r2SCAN+D3(BJ) run on C6H6BrN in P21/m finished: cell volume per atom = 11 A^3/atom; vs experimental value: volume 11.43 Å³/atom (120 K, diffraction)